First-principles data

SevenNet-0 (machine-learned potential) predicts that the Cu-Ni-Sn compound Cu₂NiSn (Amm2) (uniaxial strain ∥ [010]: -1.2%) has a volume per atom of 13.8 Å³ per atom. Experiment gives unstrained Cu2NiSn (Fm-3m) a volume of 13.26 Å³/atom (diffraction).
r2SCAN predicts that Sr₂HfSnO₆ (strontium hafnium tin oxide) (Fm3̄m) has an E_f of -3.05 eV/atom.